Calculated properties

With optB86b-vdW, we obtain for zincblende SiGe in F-43m (at 1 GPa) a computed smallest direct gap of 1.620 eV.
Calculations on SiSn in P-6m2 (+2.25% biaxial strain in the (0001) plane) with HSE06 (remark: doubtful: the step to a band edge, which was taken from another method's bands, may not hold here) yield a computed smallest direct gap of 0.379 eV.
Measurements on unstrained CaS (NaCl type, Fm-3m) find a smallest direct gap of 5.34 eV (single crystal, 2 K, direct gap at X point). With PBEsol, we obtain for rocksalt calcium sulfide in Fm-3m (+1.6% (111) biaxial strain, out-of-plane dimension fixed) a computed smallest direct gap of 3.019 eV.
With HSE06@PBE, we obtain for GaAlSb2 in I-42d a computed smallest direct gap of 1.430 eV.
In the lab, ZnTe (cubic, F-43m) at ambient pressure shows a band gap of 2.25 eV (300 K). Calculations on ZnTe in F-43m (at 2 GPa) with PW91 yield a computed smallest direct gap of 1.459 eV.
With HSE06@PBE, we obtain for NaYSe2 in R-3m (-1.6% (0001) biaxial strain) a computed smallest direct gap of 3.646 eV.
Calculations on CdHgS2 in P-4m2 with PBE0 yield a computed smallest direct gap of 1.668 eV.
In the lab, MgGeN2 (Pna21) shows a band gap of 4.28 eV (film, optical transmittance). Calculations on magnesium germanium nitride in R3m with PBEsol yield a computed smallest direct gap of 0.225 eV.